Simulation summary

DFT-PBEsol run on Li3CrMo2O6 (C2/m, #12) (remark: not the ground state) finished: net magnetic moment μ = 0.14 Bohr magnetons per atom
DFT-r2SCAN run on TiVCo2Sb2 (P-4m2, #115) finished: unit cell dimension a = 4.119 Å, unit-cell edge length c = 5.848 Å, density ρ = 7.703 g cm⁻³, avg. NN distance rNN = 2.525 Å
rev-vdW-DF2 run on Pt2AgSn (Fm-3m) finished: average volume per atom = 17.5 Å^3/atom
vdW-DF-cx run on ScPt2Ga (I4/mmm, #139) finished: E_form = -1.01 eV per atom
DFT-PBEsol run on BaPb2S3 (P-3m1) (remark: doubtful) finished: mean electronic dielectric constant ε∞ = 9.595, isotropically averaged refractive index n(λ → ∞) = 3.098
HISS run on YRu2Ge2 (I4/mmm, #139) finished: DOS within ~0.2 eV of EF = 0.316 states/eV per atom
DFT-PBEsol run on ordered Hf0.5Ti1.5Al (P-3m1, #164) finished: lowest q = 0 optical phonon frequency ν_opt (minus sign if imaginary) = 132.4 cm⁻¹
DFT-PBEsol run on Sc2RuCo (Fm-3m, #225) finished: calculated band-gap energy = 0.00 eV
SCAN+rVV10 run on CdS (R3m, #160) finished: E_form = -0.79 eV per atom [lab value: CdS (greenockite, P63mc): formation enthalpy -161.9 kJ/mol (298.15 K)]
DFT-r2SCAN run on SrCuPF (P4/nmm, #129) finished: E_form = -1.98 eV per atom
DFT-PBEsol run on B2PN (I-42d) finished: S-wave velocity of the polycrystalline material = 8.321 km/s, ΘD (elastic) = 1333 K
DFT-PBEsol run on In4P2AsSb (P3m1), at 2 GPa finished: lowest q = 0 optical phonon frequency ν_opt (minus sign if imaginary) = 26.11 cm⁻¹
DFT-HSE06 run on Sc3SiO (P4/mbm, #127) finished: average volume per atom = 16.0 Å^3/atom
DFT-r2SCAN run on K2AuBr2Cl2 (Cmmm), -1.5% biaxial strain in the (001) plane, other dimensions held finished: DOS within ~0.2 eV of EF = 0.433 states/eV per atom, energy difference ΔE with respect to the unstrained lattice = 1.623 meV/atom, mean in-plane normal stress in the tension-positive convention = -0.627 GPa
DFT-HSE06 run on TaNb5 (Cmmm, #65) finished: average volume per atom = 17.9 Å^3/atom
DFT-r2SCAN run on Pb2CdS2Se (P3m1, #156) finished: average volume per atom = 25.3 Å^3/atom
PET-MAD-S 1.6 (machine-learned potential) run on MoPt (Pmma), +1% uniaxial strain along [001], other dimensions held (remark: without LO-TO splitting) finished: maximum zone-center phonon frequency (no LO-TO splitting) = 208 cm⁻¹
PET-OMat-S (machine-learned potential) run on TaCo2Al (P4/mmm, #123) finished: lowest q = 0 optical phonon frequency ν_opt (minus sign if imaginary) = 137.8 cm⁻¹
DFT (LDA) run on Ba3Pt3AlZn2In3 (Cm, #8) (remark: doubtful: it includes the strain energy of another functional's geometry) finished: BaPtZnIn–BaPtAlIn mixing energy (R3m endmembers as reference) = -4.916 meV/atom
optB86b-vdW run on CaGeS2 (Pm, #6) finished: average volume per atom = 22.0 Å^3/atom
DFT-PBEsol run on CaCu4Cd (F-43m), on the lattice of CaCu4In finished: calculated band-gap energy = 0.00 eV
HSEsol+SOC run on MoAu2 (Fd-3m) finished: DOS within ~0.2 eV of EF = 0.919 states/eV per atom
mBEEF run on YNb2Al4 (I4/mmm, #139) finished: average volume per atom = 18.3 Å^3/atom
RPA@PBEsol run on NbCoNiSi2 (I-4m2, #119) (remark: doubtful: it includes the strain energy of another functional's geometry) finished: E_form = -0.46 eV per atom
rVV10 run on SnClI (C2/m) (remark: doubtful: it relaxed to a cell whose proportions differ from the given one's by over 8%) finished: average volume per atom = 35.2 Å^3/atom
DFT-HSE06 run on ordered TaSi1.5Ge0.5C2 (I-4m2, #119) (remark: doubtful) finished: DOS within ~0.2 eV of EF = 0.393 states/eV per atom
PET-MAD-S 1.6 (machine-learned potential) run on rock-salt TiC (Fm-3m, #225), +1.5% axial strain in the [001] direction finished: average volume per atom = 10.3 Å^3/atom [lab value: unstrained TiC (Fm-3m): volume 10.13 Å³/atom (diffraction)]
DFT-HSE06 run on SrCaCdGa (F-43m) finished: single-crystal elastic constant C44 = 29.45 GPa, isotropic Poisson ratio (VRH) = 0.246, longitudinal wave speed cL in a polycrystal = 3.606 km/s, S-wave velocity of the polycrystalline material = 2.093 km/s, ΘD (elastic) = 224.8 K
DFT-r2SCAN run on Sc2HfIr2 (P-3m1, #164) finished: E_form = -0.96 eV per atom
B3PW91 run on ordered In0.5Al0.5Sb (R3m, #160), ε_biax = +0.75% in the (0001) plane finished: calculated band-gap energy = 1.31 eV
DFT-r2SCAN run on Ra2ZnF6 (P-3m1) finished: ε(0) = 12.3
vdW-DF-cx run on NiGe (P213) finished: lowest q = 0 optical phonon frequency ν_opt (minus sign if imaginary) = 60.77 cm⁻¹